Formula & Symmetry & System & Theory & Remark & Result & observed \\
\hline
YW2O6 & Pmc21 & - & DFT (r2SCAN) & - & volumetric mass density 8.05 g/cc; energy relative to competing phases 123 meV per atom; cohesive energy (E_coh) 6.71 eV/atom; density of states at the Fermi level 0.16 per eV per atom & - \\
BaGeN₂ & Cmce & - & Meep, on r²SCAN with the gap of HSE06 & - & WGP extinction ratio at 193 nm 36.5 dB; optical transmission through the wire-grid polarizer (WGP) at 193 nm 23 % & - \\
In₂PS & P6̄m2 & - & DFT (r2SCAN) & - & shear modulus 25 GPa; Young's modulus E 68 GPa & - \\
ZrNb8 & P-31m & (2-1-11) surface & DFT (r2SCAN) & - & workfunction 4.46 eV & - \\
VO₂ (201̄) surface & C2/m & - & DFT (r2SCAN) & - & workfunction 5.50 eV & VO2 (P21/c): work function = 4.81 eV \\
SnCd₅Cs₂Se₈ & Cc & - & hybrid DFT (HSE06) & - & calculated minimum direct energy gap 1.89 eV & - \\
Sn₂FeSbO₈ (100) surface & Cmmm & - & r²SCAN+U & - & surface energy 1.26 J/m² & - \\
SnLi₅Ge & R3m & - & DFT-PBEsol & - & shear modulus 27 GPa; Young's modulus E 64 GPa & - \\
Au₂AgPd & P4/mmm & spin-orbit: if heavy & the Boltzmann equation for a metal (on r²SCAN's electron-phonon coupling, with PBEsol's spin-orbit correction) & - & resistivity due to phonon scattering at 300 K, calculated with the r2SCAN functional and any correction for spin-orbit interaction 2.81 micro-ohm cm; electrical resistivity due to phonon scattering at 300 K in the direction of highest conductivity (r²SCAN plus any spin-orbit coupling correction) 2.64 micro-ohm cm; maximum-to-minimum directional resistivity ratio from r2SCAN with any spin-orbit coupling correction 1.23; r2SCAN electron mean free path at 300 K, including any spin-orbit correction 41.2 nm; Drude transport lifetime τ_tr at T = 300 K 37.5 fs & - \\
InRbBr₂ & Pnma & - & r²SCAN+rVV10 & - & net spin moment 0.00 μ_B/atom & - \\
AlPO₄ & P2₁ & - & r²SCAN+rVV10 & - & E_form -2.87 eV/atom & AlPO4 (P3221): formation enthalpy = -1734 kJ/mol (298.15 K, HF solution calorimetry of Juza et al.) \\
Al₃GaTa₆ & Amm2 & spin-orbit: if heavy & the bands' velocities (r²SCAN, with PBEsol's spin-orbit correction) & - & r2SCAN plasma energy including any spin-orbit correction 3.55 eV & - \\
CaGe3Si4 & P-3m1 & gap: own, wavelength: 365, period: 100, width: 30, height: 150 & Meep, on r²SCAN & - & WGP extinction ratio at 365 nm 53.7 dB; optical transmission through the wire-grid polarizer (WGP) at 365 nm 55 % & - \\
Sr3La2O6 & C2/m & (11-1) surface & DFT (r2SCAN) & - & surface energy 0.72 J/m² & - \\
MgBeTe2 & I-42d & temperature: 300 & r²SCAN+rVV10 & - & LTC in the direction of easiest heat flow at 300 K from the phonon Boltzmann equation at the r2SCAN level 15.92 W m-1 K-1; mean κ_lat at 300 K with no phonon–isotope scattering (r2SCAN phonon BTE) 17.36 W m-1 K-1; Γ_4ph/Γ_total of heat-carrying phonons at 300 K (r2SCAN, BTE) 14.1 %; mean free path above which phonons carry half of the heat at 300 K (Boltzmann transport, r²SCAN) 91.5 nm; κ_L along a at 300 K (BTE, r2SCAN) 15.92 W m-1 K-1; κ_ph(300 K) parallel to b from the Peierls–Boltzmann equation at the r²SCAN level 15.92 W m-1 K-1 & - \\
Tc₂Cr₃C₄ & P6₃/mmc & - & DFT (r2SCAN) & - & net spin moment 0.00 μ_B/atom & - \\
PrRbSe₄ & C2 & - & hybrid DFT (HSE06) & - & ω of the strongest Raman line (ω > 50 cm⁻¹, HSE06) 243 cm⁻¹; HSE06 differential Raman cross section per unit volume of the most intense peak above 50 cm⁻¹ 102849 10⁻⁹ per cm and steradian; total Raman scattering efficiency above 50 cm⁻¹ (HSE06, LO modes excluded) 150564 10⁻⁹ per cm and steradian; HSE06 area fraction of the strongest peak in the Raman spectrum 68 %; ω_max(Γ) in HSE06 without LO-TO splitting 243 cm⁻¹ & - \\
TaSm₄N₅ & C2/m & double counting: following, kelvin: 600, wavelength: 555 & r²SCAN+DMFT at 600 K with no U on the anions & 4f levels left out & paramagnetic gap from the DMFT optics calculation 0.0 eV; DMFT reflectance at 555 nm 14 %; α(555 nm) from DMFT 14.5 per μm; DMFT optical spectral weight below 0.5 eV relative to band theory 102 %; solar absorptance α_s of the smooth metallic surface (DMFT) 51 %; DMFT-calculated visible light transmission (VLT) through a 10 nm metal layer 75 % & - \\
Be2B3N7 & P-62m & - & r²SCAN+rVV10 & - & net spin moment 0.00 μ_B/atom & - \\
Ca4Ta3NbN8 & P63/mmc & - & DFT (r2SCAN) & - & volume per atom 12.0 A^3/atom & - \\
WZr₄Ge₃ (0001) surface & P3̄1m & - & DFT (r2SCAN) & - & workfunction 3.12 eV & - \\
alpha-SnSe & Pnma & - & phonons at Γ and the response to a field (r²SCAN+rVV10) & - & static permittivity entered in the AMSET transport calculation 30.5; effective energy of the polar optical phonons 22 meV & - \\
MgCa₅Sr₄Te₁₀ & R3̄m & - & Meep, on r²SCAN with the gap of HSE06 & - & WGP extinction ratio at 248 nm 57.5 dB; optical transmission through the wire-grid polarizer (WGP) at 248 nm 40 % & - \\
PtMgCu₂O₄ & P2/c & temperature: 300 & Boltzmann equation in PET-MAD, on a structure that the potential relaxed and DFT didn't & - & isotropic average of the lattice thermal conductivity κ_l at 300 K from MLP-based BTE calculations 23.02 W m-1 K-1; highest principal lattice thermal conductivity at 300 K from the Peierls–Boltzmann equation with a machine-learned force field 33.18 W m-1 K-1; smallest principal value of the MLIP-based BTE lattice thermal conductivity tensor at 300 K 15.09 W m-1 K-1; ratio of maximum to minimum directional lattice thermal conductivity at 300 K from the Boltzmann transport equation with a machine learning interatomic potential 2.20; directionally averaged lattice thermal conductivity κ_L of the isotopically pure crystal at 300 K from the phonon BTE with an ML potential 23.65 W m-1 K-1; mean relative phonon linewidth at 300 K (BTE, machine-learning potential) 0.91 % & - \\
Ag₂S₃ (131) surface & Fdd2 & - & r²SCAN+rVV10 & - & surface energy 0.39 J/m² & - \\
Pt₃Mg₂O₈ & R3̄m & - & DFT (r2SCAN) & - & LTC in the direction of easiest heat flow at 300 K from the phonon Boltzmann equation at the r2SCAN level 25.97 W m-1 K-1 & - \\
GaGeAsTe & R3m & temperature: 300, bands: hse06, carriers: electrons, doping: 19 & AMSET without the carriers' screening of phonons (r²SCAN's bands fitted to HSE06's, with spin-orbit coupling) & - & μ_n at 300 K from AMSET 2600 cm²/Vs; AMSET-calculated n-type mobility at 300 K along the axis with the second-highest mobility 3030 cm²/Vs; fraction of electron scattering due to polar phonons in the pure crystal at 300 K 76 %; inverse electron lifetime due to polar phonons in the impurity-free crystal at 300 K 3.4 per ps; electron mobility at n = 10¹⁹ cm⁻³ and 300 K (AMSET) 533 cm²/Vs; electrical conductivity σ calculated with AMSET for 10¹⁹ cm⁻³ electron doping at 300 K 855 S/cm & - \\
Bi₄Au₃ThLaBa & Cc & temperature: 300, bands: hse06, carriers: holes, doping: 19 & strained cells' stresses (r²SCAN) & - & longitudinal modulus used as AMSET input 108 GPa & - \\
Sn₃InLaSe₅ & R3m & - & DFT (r2SCAN) & - & calculated VBM–CBM gap 0.43 eV & - \\
InGaSe3 & Cmc21 & - & r²SCAN+rVV10 & - & shear modulus 18 GPa; Young's modulus E 46 GPa & - \\
AgTe₃ (101̄4) surface & R3̄m & - & DFT (r2SCAN) & - & surface energy 0.11 J/m² & - \\
Ag₂BaS₂ & Pnma & - & HSE06+D3 & - & volume per atom 22.2 A^3/atom & Ag2BaS2 (P-3m1): volume = 23.97 Å³/atom (diffraction) \\